Computed values

When a sheet of MoSSe (Pnma) (4 layers) is calculated with r2SCAN+D3(BJ), the energy of cleavage is 0.45 J/m².
We ran r²SCAN on P substituting for Si (site 3 of 8) in SnGeSi4 (Cm) (1 in 24) and found that its lattice parameter a is 11.06 Å, its cell length b is 4.019 Å, its unit-cell parameter c is 13.20 Å, its average distance from the dopant site to its 4 nearest neighbors is 2.421 Å and its relative variation of the volume per atom is -0.237 %.
We ran PBE+D3(BJ) on the (010) surface of Ga2AlN3 (Imm2, orthorhombic) (film 14.2 angstroms in thickness) and found that its calculated lowest direct bandgap is 2.279 eV. Experiment gives Ga2AlN3 (alloy, P63mc) a band gap of 4.09 eV (film, photoluminescence peak).
We ran PBE+D3(BJ) on a sheet of CaCdI4 (P2/m) (1 layer) and found that its ionization energy is 6.52 eV.
We ran SCAN on palladium-site antimony in potassium tetrachloropalladate(II) (K2PdCl4) (P4/mmm, tetragonal) (on 1 of 4 sublattice sites) and found that its total spin magnetic moment of the cell is 1 Bohr magnetons and its maximum spin magnetic moment on a single atom is 0.324 Bohr magnetons.
We ran PBEsol on the (100) surface of In5PAs4 (I-4m2, tetragonal) (film 4.3 angstroms in thickness) and found that its ionization energy is 5.13 eV.
When the (100) surface of Ga3SbS4 (I4/mmm, tetragonal) (film 10.8 angstroms in thickness) is calculated with PBEsol, the workfunction is 4.08 eV.
When the (110) surface of Ca4ZnO5 (I4/m, tetragonal) (film 15.9 angstroms in thickness) is calculated with PBE, the calculated lowest direct bandgap is 2.314 eV.
When a neutral phosphorus-site vacancy (site 4 of 5) in B6P5As (Cm, monoclinic) (36-atom cell, chemical potentials of the pure elements) is calculated with r²SCAN, the E_f is 5.95 eV.
When an isolated sheet of HfPtSSe3 (Pm, monoclinic) (1-layer slab) is calculated with PBE+D3(BJ), the calculated band gap is 0.62 eV.
We ran MACE-MPA-0+D3(BJ) (machine-learned potential) on sulfur-site selenium (site 1 of 5) in Mo4S5Te3 (P3m1, trigonal) (on 1 of 20 sublattice sites) and found that its substitution energy is 0.35 eV.
We ran SCAN on B1 lead selenide and found that its cell volume per atom is 29.1 Å³/atom. Measurements on it find a volume of 28.71 Å³/atom (diffraction).
We ran r²SCAN on the (11-20) surface of Ta2AsP (P-6m2, hexagonal) (film 8.3 angstroms in thickness) and found that its E_surf is 2.36 J/m².
We ran PBEsol on a neutral aluminum-site vacancy in thallium tetrafluoroaluminate (TlAlF4) (I4/mcm, tetragonal) (24-atom simulation cell) (remark: doubtful: the moment doesn't fit the electron count, so bands are partly filled on this k-mesh) and found that its total spin magnetic moment of the cell is 0.595 Bohr magnetons and its maximum spin magnetic moment on a single atom is 0.062 Bohr magnetons.
When a neutral strontium-site vacancy in cubic strontium titanate (Pm-3m, cubic) (35-atom cell, chemical potentials of the pure elements) is calculated with PBEsol, the E_f is 8.81 eV.
We ran r²SCAN on TaNbCN (Pmm2, orthorhombic) and found that its density of states within about 0.2 eV of the Fermi energy is 0.361 states/eV per atom.
We ran PET-OMat-S (machine-learned potential) on selenium-site arsenic in Pb4S2SeTe (R3m, rhombohedral) (on 1 of 4 sublattice sites) and found that its substitution energy is 1.42 eV.
We ran PBEsol on the (100) surface of Ni3Sn (Pmmn, orthorhombic) (film 8.4 angstroms in thickness) (remark: doubtful) and found that its density of states within about 0.2 eV of the Fermi energy is 0.948 states/eV per atom.
When neutral antisite tellurium on the hafnium sublattice in a sheet of hafnium ditelluride (HfTe2) (36-atom simulation cell) is calculated with PBEsol, the workfunction is 4.67 eV.
When an isolated sheet of CdI2-type hafnium disulfide (number of layers: 4) is calculated with PBE, the m_h* (harmonic average over directions) is 2.611 m_e.
When a neutral copper-site vacancy in LaCu2 (P6/mmm, hexagonal) (36-atom simulation cell) is calculated with PBEsol, the density of states within about 0.4 eV of the Fermi energy is 0.663 states/eV per atom.
When As substituting for Si in TaSi2 (P3212) (1 in 18) is calculated with PBEsol, the density of states within about 0.4 eV of the Fermi energy is 0.311 states/eV per atom.
When a sheet of W2Se3Te (C2/m) (2 layers) is calculated with HSE06@PBE, the ionization energy is 5.28 eV.
When the (11-20) surface of Ba2PtAuAs2 (P-6m2) (8.8 Å film) is calculated with PBEsol, the calculated band gap is 0.00 eV.